{"compound": "ordered Sn₀.₅Ge₀.₂₅Si₀.₂₅", "space_group": "No. 115", "method": "TPSS", "average volume per atom [Å3/atom]": 28.7}
{"compound": "GeTa4C4Sn", "space_group": "Imm2", "method": "PBEsol", "average volume per atom [Å3/atom]": 16.0}
{"compound": "CoAuCu2Sn4", "space_group": "P2/m", "system": "-3% biaxial strain in the (001) plane, other dimensions held", "method": "LDA", "DOS within ~0.2 eV of E_F [states/eV per atom]": 0.463}
{"compound": "Er₂GeFe₂S₇", "space_group": "No. 113", "method": "PBE", "heat of formation [eV atom⁻¹]": -1.19}
{"compound": "SrBaRhO4", "space_group": "I4mm", "system": "+2.4% biaxial strain in the (001) plane, other dimensions held", "method": "PBE", "remark": "doubtful", "magnetization M [Bohr magnetons per atom]": 0.14}
{"compound": "WO₃ (tungstia)", "space_group": "No. 221", "method": "HSE06", "computed smallest valence-to-conduction band gap at the same k-point [eV]": 2.691, "lab value": "WO3 (P21/c): smallest direct gap 3.5 eV (direct optical gap, photoelectrochemical)"}
{"compound": "Mo3Ir3Ge2Si", "space_group": "P-6", "method": "PBEsol", "average volume per atom [Å3/atom]": 14.6}
{"compound": "L12 Pt3Sn", "space_group": "Pm-3m", "method": "AM05", "computed VBM–CBM gap [eV]": 0.00}
{"compound": "TiMoN₂", "space_group": "No. 164", "method": "LDA", "average v_F [10⁵ m/s]": 3.895, "polycrystalline shear modulus in the Voigt-Reuss-Hill approximation [GPa]": 239.5, "modulus of elasticity (Hill average) [GPa]": 587.8, "elastic stiffness coefficient c11 [GPa]": 590.5, "elastic stiffness coefficient c12 [GPa]": 216.1, "elastic stiffness coefficient c13 [GPa]": 202.8}
{"compound": "SnO₂ (tin(IV) oxide)", "space_group": "No. 154", "method": "MACE-MPA-0+D3(BJ) (machine-learned potential)", "average volume per atom [Å3/atom]": 15.8, "lab value": "SnO2 (P42/mnm): volume 11.91 Å³/atom (diffraction)"}
{"compound": "GeSe (germanium(II) selenide)", "system": "nanosheet, +0.75% in-plane biaxial strain", "method": "PBEsol+SOC", "ionisation energy [eV]": 4.43}
{"compound": "FePt3Si4", "space_group": "R3", "method": "SevenNet-l3i5 (machine-learned potential)", "remark": "without LO-TO splitting", "highest optical phonon frequency at Γ [cm-1]": 344}
{"compound": "TaFeB", "space_group": "No. 189", "method": "PBEsol", "ρ [g/cm^3]": 12.85, "average nearest-neighbor distance ⟨d_NN⟩ [Å]": 2.252, "cell length a [Å]": 5.909, "unit-cell parameter c [Å]": 3.176, "average distance from the Ta site to its 11 nearest neighbors [Å]": 2.524, "lab value": "a = 5.984, c = 3.195 Å (ZrNiAl type, X-ray diffraction)"}
{"compound": "Mg₂H₂O₃", "system": "nanosheet, +3% in-plane biaxial strain", "method": "PBE", "electron affinity χ [eV]": 1.17}
{"compound": "AgCuCoSn", "space_group": "No. 25", "system": "applied [010]–[100] shear of +3%", "method": "PBE", "DOS within ~0.2 eV of E_F [states/eV per atom]": 0.471}
{"compound": "Tl2AuNiBi2", "space_group": "Pna21", "method": "PBE", "cell length a [Å]": 6.760, "cell parameter along the b axis [Å]": 14.18, "unit-cell parameter c [Å]": 6.621}
{"compound": "LaYAl2O6", "space_group": "R32", "system": "-3% biaxial strain in the (10-10) plane", "method": "r²SCAN", "remark": "doubtful: the cells may differ in a second way, such as a distortion that only some of them made, so their differences needn't come from the stated change", "computed smallest valence-to-conduction band gap at the same k-point [eV]": 4.451}
{"compound": "alpha-arsenic", "system": "at 2 GPa, starting from the C2/m structure", "method": "optB88-vdW", "computed VBM–CBM gap [eV]": 0.00, "lab value": "As (amorphous) at ambient pressure: band gap 1.18 eV (300 K)"}
{"compound": "Ca₂TiSiO₆", "space_group": "No. 225", "method": "r2SCANh", "computed smallest valence-to-conduction band gap at the same k-point [eV]": 3.762}
{"compound": "SrBiTe₂F", "system": "nanosheet", "method": "LDA", "electron affinity χ [eV]": 4.66}
{"compound": "SiGe", "space_group": "Cm", "method": "PBE", "heat of formation [eV atom⁻¹]": 0.02}
{"compound": "SnPtSe4", "space_group": "P2/m", "method": "r2SCAN+rVV10", "computed smallest valence-to-conduction band gap at the same k-point [eV]": 0.864}
{"compound": "ZrCoH2", "space_group": "Cmmm", "method": "PBE", "remark": "doubtful: it includes the strain energy of another functional's geometry", "heat of formation [eV atom⁻¹]": -0.29}
{"compound": "AlB₃N₃P", "space_group": "No. 8", "method": "PBEsol", "minimum first-shell coordination distance d_min of N [Å]": 1.395, "longest center-to-vertex distance in the N coordination polyhedron [Å]": 1.588}
{"compound": "ordered Sn₀.₅Ge₀.₅Sb₂Te₄", "system": "nanosheet, -1% uniaxial strain along the shortest lattice vector", "method": "PBE", "electron effective mass m* [m0]": 0.11}
{"compound": "wurtzite GaN", "space_group": "P63mc", "system": "+1% biaxial strain in the (0001) plane", "method": "GFN1-xTB (tight binding)", "average volume per atom [Å3/atom]": 13.2, "lab value": "unstrained GaN (P63mc): volume 11.52 Å³/atom (diffraction)"}
{"compound": "chalcopyrite zinc germanium diarsenide", "space_group": "No. 122", "system": "(001) plane strained biaxially by +4.5%", "method": "SevenNet-l3i5 (machine-learned potential)", "total energy per atom referenced to zero strain [meV atom⁻¹]": 20.66, "average in-plane stress (tensile positive) [GPa]": 3.081}
{"compound": "NbTaP2", "space_group": "P-6m2", "system": "-1% uniaxial strain along [1-100]", "method": "PET-OMAD-S (machine-learned potential)", "total energy per atom referenced to zero strain [meV atom⁻¹]": 0.861, "uniaxial stress (tension positive) [GPa]": -1.804}
{"compound": "Cu₂ZnSnO₄", "space_group": "No. 99", "system": "at 6 gigapascals", "method": "LDA", "remark": "doubtful: the cell's symmetry or starting geometry may have kept it from a lower structure", "DOS within ~0.2 eV of E_F [states/eV per atom]": 0.344}
{"compound": "ordered Cu₂Cd₀.₅Zn₀.₅SnS₄", "space_group": "No. 111", "system": "(001) plane strained biaxially by +1%", "method": "PBEsol", "total energy per atom referenced to zero strain [meV atom⁻¹]": 0.892, "average in-plane stress (tensile positive) [GPa]": 0.744}
{"compound": "Ta₂O₅ (ditantalum pentoxide)", "space_group": "No. 59", "system": "(001) plane strained biaxially by -1%", "method": "PET-OMAD-S (machine-learned potential)", "average volume per atom [Å3/atom]": 13.6, "lab value": "unstrained Ta2O5 (Pmmm): volume 12.73 Å³/atom (diffraction)"}
{"compound": "ordered In₀.₂₅Ga₀.₇₅Te₀.₅Se₀.₅", "space_group": "No. 156", "method": "PET-OMat-S+D3(BJ) (machine-learned potential)", "elastic stiffness coefficient c44 [GPa]": 8.74}